formula; space group; system; method; result; experimental value
NaGeO6I; P312; -3% biaxial strain in the (0001) plane; GGA-PBEsol; volume per atom 12.2 Å3/atom; -
Ba2IrZnN; P4/mmm; -; r²SCAN; E_f -0.48 eV atom⁻¹; -
CaZnHf2O6; Imm2, no. 44; -; DFT-LDA; electron band mass 0.45 m_0; -
ZrSi; Fm-3m, no. 225; -; GGA-PBEsol; volume per atom 19.1 Å3/atom; ZrSi (Cmcm): volume = 17.49 Å³/atom (diffraction)